First-principles data

monoclinic In7P5As2 (C2), C2-type order, 43% pairs of dissimilar atoms; DFT (PBE) (remark: doubtful: it includes the strain energy of another functional's geometry); total energy minus that of the C2 configuration in which 48% of pairs are unlike -0.030 meV atom⁻¹
L12 TiCo3; DFT (PBEsol); softest optical mode frequency at q = 0 (negative if unstable) 188.5 cm-1
monoclinic YScTa2O8 (C2), (001) plane strained biaxially by +1.5%; DFT (PBE); maximum distance from O to its first-shell neighbors 1.971 Å; ε⊥ (normal to the (001) plane) -1.339 %
orthorhombic AlAgSTe (Pmm2); DFT (PBEsol); formation energy -0.3 eV/atom
orthorhombic HfTi2NbO8 (Cmmm); CHGNet 0.3.0 (machine-learned potential); mean atomic volume 12 Å^3/atom
Ti4Pd7Ge6 (Im-3m); PW91; average DOS within approximately ±0.4 eV of the Fermi level 0.872 states/eV per atom
La-123 (Ba2LaCu3O7), (001) plane strained biaxially by +3%, remaining dimensions unchanged; DFT (PBE) (remark: doubtful); average DOS within approximately ±0.4 eV of the Fermi level 0.423 states/eV per atom
PbI2, sheet; DFT (PBE); calculated bandgap 2.5 eV
orthorhombic Pb2HfSnO6 (Pmm2), (010) plane strained biaxially by -2%; PET-OMat-S (machine-learned potential); mean atomic volume 14 Å^3/atom
monoclinic NbTiGa6 (C2/m); DFT (PBE); mean atomic volume 16 Å^3/atom
monoclinic Hf3Nb4C3N4 (Cm), uniaxial [010] strain of -0.5%; DFT (r2SCAN); a-axis length 10.59 Å; cell length b 3.176 Å; c lattice constant 9.504 Å; crystallographic density Dx 10.43 g/cm³; average distance from each atom to its closest neighbor 2.209 Å; shortest bond length from N to its first coordination sphere 2.168 Å
orthorhombic SnSi2O6 (C222), at p = 7.5 GPa; DFT (r2SCAN); calculated smallest valence-to-conduction band gap at the same k-point 4.046 eV
trigonal Co3Cu2 (P-3m1), uniaxial [0001] strain of +3.6%; MEAM (force field); energy difference ΔE with respect to the unstrained lattice 10.13 meV atom⁻¹; σ (uniaxial, tension positive) 7.839 GPa
trigonal Cs2BaTiS4 (P-3m1); DFT (PBEsol); calculated bandgap 0.0 eV
trigonal Hf4ZrSe10 (P-3m1), (0001) plane strained biaxially by -1.6%; HSE06@PBE; calculated smallest valence-to-conduction band gap at the same k-point 2.087 eV
orthorhombic Sn2S3Se (Imm2), +2.4% [100] uniaxial strain, lateral dimensions fixed; PET-OMAD-S (machine-learned potential); energy difference ΔE with respect to the unstrained lattice 3.191 meV atom⁻¹; σ (uniaxial, tension positive) 1.767 GPa
trigonal InGa3Se4 (P3m1), (0001) plane strained biaxially by -1%; PBE+D3(BJ); conduction-band effective mass 0.10 m0
LiBiZr2Se6 (Pmm2), at 2 GPa; DFT-LDA (remark: doubtful: the gap is so narrow that the bands may be inverted); hole effective mass (harmonic mean over directions) 0.583 m0
rhombohedral La2FeAlO6 (R-3), (0001) plane strained biaxially by +1.5%; DFT (PBEsol); a-axis length 5.444 Å; c lattice constant 13.01 Å; crystallographic density Dx 6.811 g/cm³; average distance from each atom to its closest neighbor 2.015 Å; shortest bond length from La to its first coordination sphere 2.455 Å; maximum distance from La to its first-shell neighbors 2.989 Å
tetragonal CsKCdSe2 (P-4m2); DFT (PBEsol); conduction-band effective mass 0.27 m0
zinc blende CdSe (F-43m); GW (G0W0 from PBEsol); calculated bandgap 1.3 eV [experiment: band gap 1.7 eV (sphalerite, 300 K, direct)]
Ba2TiPbO6 (Amm2), +1.5% biaxial strain in the (001) plane; DFT (r2SCAN); a-axis length 8.299 Å; cell length b 6.040 Å; c lattice constant 5.947 Å; crystallographic density Dx 6.971 g/cm³; average distance from each atom to its closest neighbor 2.140 Å; shortest bond length from Ti to its first coordination sphere 1.842 Å
tetragonal PbBr2 (P42/mnm); GW (G0W0 from PBE); calculated smallest valence-to-conduction band gap at the same k-point 3.785 eV [experiment: PbBr2 (Pnma): band gap 4.1 eV (8 K, two-photon excitation spectroscopy)]
rhombohedral AuAgGa6 (R-3m); r2SCAN+rVV10 (remark: doubtful: it includes the strain energy of another functional's geometry); formation energy 0.1 eV/atom